First-principles data

* BiSn2Pd8 [#12], -1.6% strain applied along the [100] axis: r²SCAN lattice constant a 14.56 Å, lattice constant b 4.125 Å, lattice constant c 6.508 Å, density 11.58 g/cm³, mean distance to the nearest neighbour 2.681 Å, shortest distance from Sn to its first shell of neighbours 2.664 Å
* ZnCd2Te3 [#71]: r²SCAN lattice constant a 4.190 Å, lattice constant b 5.996 Å, lattice constant c 12.72 Å, density 6.996 g/cm³, mean distance to the nearest neighbour 2.946 Å
* HfTa2TiO8 [P2/m], at 7.5 GPa: r²SCAN lattice constant a 4.736 Å, lattice constant b 3.072 Å, lattice constant c 9.421 Å, density 8.679 g/cm³, mean distance to the nearest neighbour 1.992 Å
* PbRuLaSi [#11], -1% strain applied along the [010] axis: r²SCAN lattice constant a 4.571 Å, lattice constant b 4.372 Å, lattice constant c 9.120 Å, density 8.824 g/cm³, mean distance to the nearest neighbour 2.645 Å, shortest distance from Si to its first shell of neighbours 2.386 Å
* InAg2F5 [#63], biaxial ε∥ = -1%, (010) plane: r²SCAN lattice constant a 4.189 Å, lattice constant b 12.70 Å, lattice constant c 10.27 Å, density 5.175 g/cm³, mean distance to the nearest neighbour 2.130 Å, shortest distance from F to its first shell of neighbours 2.043 Å
* MnCuO2 [#2], -0.5% strain applied along the [100] axis: r²SCAN lattice constant a 2.864 Å, lattice constant b 3.132 Å, lattice constant c 5.894 Å, density 5.459 g/cm³, mean distance to the nearest neighbour 1.855 Å, shortest distance from Cu to its first shell of neighbours 1.832 Å; vs lab value: MnCuO2 (triclinic distorted delafossite, C-1 setting, P-1): a = 5.575, b = 2.88, c = 5.893 Å (2 K, neutron powder diffraction, on the paper's own axes); unstrained MnCuO2 (crednerite, C2/m): density = 5.34 g/cm³
* Ta5Al [Cmmm], +0.75% uniaxial strain along [010]: r²SCAN lattice constant a 4.518 Å, lattice constant b 13.73 Å, lattice constant c 3.430 Å, density 14.55 g/cm³, mean distance to the nearest neighbour 2.818 Å, shortest distance from Ta to its first shell of neighbours 2.798 Å
* ZrPtS4 [P2/m]: HSE06+D3 lattice constant a 5.907 Å, lattice constant b 3.598 Å, lattice constant c 5.914 Å, density 5.479 g/cm³, mean distance to the nearest neighbour 2.432 Å
* InAlCl6 [C2]: HSE06+D3 lattice constant a 6.225 Å, lattice constant b 10.78 Å, lattice constant c 6.389 Å, density 2.899 g/cm³, mean distance to the nearest neighbour 2.353 Å, β of the conventional cell 108.7 °
* Ga5B3N7As [#156]: r²SCAN+rVV10 lattice constant a 2.912 Å, lattice constant c 23.00 Å, density 5.445 g/cm³, mean distance to the nearest neighbour 1.760 Å
* Ta6Mo [I4/mmm]: r²SCAN lattice constant a 3.267 Å, lattice constant c 23.23 Å, density 15.83 g/cm³, mean distance to the nearest neighbour 2.827 Å, shortest distance from Mo to its first shell of neighbours 2.791 Å, longest distance from Mo to its first shell of neighbours 2.791 Å
* C10H4Br2N4S4 [#14], at 1 GPa: r²SCAN+D3(BJ) lattice constant a 11.04 Å, lattice constant b 6.112 Å, lattice constant c 10.57 Å, density 2.314 g/cm³, mean distance to the nearest neighbour 1.347 Å, shortest distance from S to its first shell of neighbours 1.554 Å; vs lab value: C10H4Br2N4S4 (P21/c): a = 11.234, b = 6.05, c = 11.38 Å (single crystal, 296 K, single-crystal X-ray diffraction, on the paper's own axes)
* LiCa [#221]: r²SCAN lattice constant a 4.004 Å, density 1.216 g/cm³, mean distance to the nearest neighbour 3.468 Å
* C2H6Zn [#14], at 2 GPa: HSE06+D3 lattice constant a 3.725 Å, lattice constant c 7.067 Å, density 2.081 g/cm³, mean distance to the nearest neighbour 1.184 Å, shortest distance from C to its first shell of neighbours 1.090 Å, longest distance from C to its first shell of neighbours 1.092 Å; vs lab value: C2H6Zn (P21/c): a = 7.457 Å (single crystal, 150 K, single-crystal X-ray diffraction, on the paper's own axes)
* TaNbIr6 [P-6m2], +3% biaxial strain in the (0001) plane: r²SCAN lattice constant a 5.716 Å, lattice constant c 4.388 Å, density 19.09 g/cm³, mean distance to the nearest neighbour 2.738 Å, shortest distance from Ir to its first shell of neighbours 2.731 Å, longest distance from Ir to its first shell of neighbours 2.903 Å
* CdZn2HgSe4 [I-4]: HSE06 lattice constant a 5.945 Å, lattice constant c 11.76 Å, density 6.069 g/cm³, mean distance to the nearest neighbour 2.521 Å